Crystal  Symmetry  Theory  Result  measured
L10-ordered AuFe  -  r2SCAN meta-GGA  m(Fe) 3.21 μB; m(Au) 0.04 μB  AuFe (P4/mmm): ordered moment = 2.5 μB (film, for Fe); AuFe (alloy, Fm-3m): ordered moment = 0.2 μB (for Au, XMCD at the Au L3)
cubic VTi3N  Pm-3m  r2SCAN meta-GGA  magnetization M 0.00 μB per atom  -
trigonal TaSc2Ba3O9  P-3m1  r2SCAN meta-GGA  average Ba Bader charge 1.58 e; average Sc Bader charge 2.09 e; average Ta Bader charge 2.98 e; average O Bader charge -1.32 e  -
monoclinic ordered Sr1.25Ca0.75Si  Pm  r2SCAN meta-GGA  K/μ 1.54; longitudinal speed of sound 4.71 km s⁻¹; transverse sound velocity 2.78 km s⁻¹; mean sound velocity v_m 3.08 km s⁻¹; Θ_D 291 K; amorphous limit of the lattice thermal conductivity 0.58 W/(m·K)  -